According to MACE-MPA-0 (machine-learned potential), ZrAgPb (I4/mmm) (remark: without LO-TO splitting) has a maximum zone-center phonon frequency (no LO-TO splitting) of 161 cm⁻¹. At the DFT-PBEsol level, Sc3Hf2TaCo6 (Cmmm) (remark: without LO-TO splitting) shows a maximum zone-center phonon frequency (no LO-TO splitting) of 261 cm⁻¹. According to DFT (LDA), Si (C2/m) (under biaxial strain of +1.2% in the (010) plane) (remark: without LO-TO splitting) has a maximum zone-center phonon frequency (no LO-TO splitting) of 531 cm⁻¹. Experiment gives unstrained Si (Fd-3m) a highest zone-centre phonon of 520 cm⁻¹ (Raman scattering). At the DFT-PBEsol level, Ni2TaAl (P4/mmm) (remark: without LO-TO splitting) shows a maximum zone-center phonon frequency (no LO-TO splitting) of 322 cm⁻¹. According to SevenNet-0 (machine-learned potential), Al5P2BiSb2 (R3m) (remark: without LO-TO splitting) has a maximum zone-center phonon frequency (no LO-TO splitting) of 418 cm⁻¹. At the SevenNet-0 (machine-learned potential) level, Ba4NiAgO8 (Cmmm) (remark: without LO-TO splitting) shows a maximum zone-center phonon frequency (no LO-TO splitting) of 441 cm⁻¹. At the BEEF-vdW level, IrSi4O10 (P4/ncc) (remark: without LO-TO splitting) shows a maximum zone-center phonon frequency (no LO-TO splitting) of 1232 cm⁻¹. According to SevenNet-l3i5 (machine-learned potential), NiPd3Ge4 (Pm) (remark: without LO-TO splitting) has a maximum zone-center phonon frequency (no LO-TO splitting) of 223 cm⁻¹. At the DFT-PBEsol level, VNi2Al (P4/mmm) (under biaxial strain of +1% in the (001) plane) (remark: without LO-TO splitting) shows a maximum zone-center phonon frequency (no LO-TO splitting) of 331 cm⁻¹. At the DFT-PBEsol level, MoWO6 (P4mm) (remark: without LO-TO splitting) shows a maximum zone-center phonon frequency (no LO-TO splitting) of 1009 cm⁻¹. At the DFT (r2SCAN) level, LuNi2 Laves phase (Fd-3m) (remark: without LO-TO splitting) shows a maximum zone-center phonon frequency (no LO-TO splitting) of 287 cm⁻¹. According to hybrid DFT (HSE06), Nb7Ti (I4/mmm) (remark: without LO-TO splitting) has a maximum zone-center phonon frequency (no LO-TO splitting) of 221 cm⁻¹. According to DFT-PBEsol, TiMoN2 (P6_3/mmc) (remark: without LO-TO splitting) has a maximum zone-center phonon frequency (no LO-TO splitting) of 577 cm⁻¹. According to DFT-PBEsol, Hf3Co4Ge4 (Immm) (remark: without LO-TO splitting) has a maximum zone-center phonon frequency (no LO-TO splitting) of 312 cm⁻¹. At the DFT-PBEsol level, Co2Pt2Cu3 (C2/m) (remark: without LO-TO splitting) shows a maximum zone-center phonon frequency (no LO-TO splitting) of 260 cm⁻¹. At the DFT-PBEsol level, Ga3PAs2 (I-4m2) (remark: without LO-TO splitting) shows a maximum zone-center phonon frequency (no LO-TO splitting) of 347 cm⁻¹. At the DFT (LDA) level, UCr2 (Fd-3m) (remark: without LO-TO splitting) shows a maximum zone-center phonon frequency (no LO-TO splitting) of 402 cm⁻¹. At the DFT (r2SCAN) level, CsLiInBi (R3m) (remark: without LO-TO splitting) shows a maximum zone-center phonon frequency (no LO-TO splitting) of 324 cm⁻¹. According to MACE-MPA-0 (machine-learned potential), Ru2PtAl3 (Cmmm) (remark: without LO-TO splitting) has a maximum zone-center phonon frequency (no LO-TO splitting) of 333 cm⁻¹. According to DFT-PBEsol, Rb2KAu3Bi2 (R-3m) (remark: without LO-TO splitting) has a maximum zone-center phonon frequency (no LO-TO splitting) of 159 cm⁻¹. According to PET-OMat-S (machine-learned potential), Co2Rh3NiAl6 (Pm) (remark: without LO-TO splitting) has a maximum zone-center phonon frequency (no LO-TO splitting) of 403 cm⁻¹. At the N12 level, YGeTaO6 (P312) (remark: without LO-TO splitting) shows a maximum zone-center phonon frequency (no LO-TO splitting) of 762 cm⁻¹. At the DFT-PBEsol level, InGa2Al3N6 (P3m1) (remark: without LO-TO splitting) shows a maximum zone-center phonon frequency (no LO-TO splitting) of 824 cm⁻¹. At the MACE-MPA-0 (machine-learned potential) level, KLaSSe (R3m) (remark: without LO-TO splitting) shows a maximum zone-center phonon frequency (no LO-TO splitting) of 205 cm⁻¹. According to SevenNet-l3i5 (machine-learned potential), Au2Ag3 (I4/mmm) (remark: without LO-TO splitting) has a maximum zone-center phonon frequency (no LO-TO splitting) of 147 cm⁻¹. According to SevenNet-0 (machine-learned potential), La4SbS7 (P-4m2) (remark: without LO-TO splitting) has a maximum zone-center phonon frequency (no LO-TO splitting) of 263 cm⁻¹. At the HSE06+D3(BJ) level, C6H10N22O4 (P-1) (under an applied pressure of 3 GPa) (remark: without LO-TO splitting) shows a maximum zone-center phonon frequency (no LO-TO splitting) of 3623 cm⁻¹. Experiment gives C6H10N22O4 (P-1) at ambient pressure a highest zone-centre phonon of 3417 cm⁻¹ (infrared). At the MACE-MPA-0 (machine-learned potential) level, AgCNTe (Pnnm) (remark: without LO-TO splitting) shows a maximum zone-center phonon frequency (no LO-TO splitting) of 2176 cm⁻¹. According to rVV10, C23H11F5O2S2 (P-1) (at 1 GPa) (remark: without LO-TO splitting) has a maximum zone-center phonon frequency (no LO-TO splitting) of 3194 cm⁻¹. According to EAM (force field), Co3Ag2Cu2 (Cm) (remark: without LO-TO splitting) has a maximum zone-center phonon frequency (no LO-TO splitting) of 261 cm⁻¹. According to MACE-MPA-0 (machine-learned potential), Mg4CuS5 (Immm) (remark: without LO-TO splitting) has a maximum zone-center phonon frequency (no LO-TO splitting) of 318 cm⁻¹. According to r²SCAN+D3(BJ), CO2 (R-3c) (under an applied pressure of 2 GPa) (remark: without LO-TO splitting) has a maximum zone-center phonon frequency (no LO-TO splitting) of 2421 cm⁻¹. In experiments on CO2 (alpha-CO2 (cubic), Pa-3), the highest zone-centre phonon is 2344 cm⁻¹ (film, 65 K, infrared transmission spectroscopy).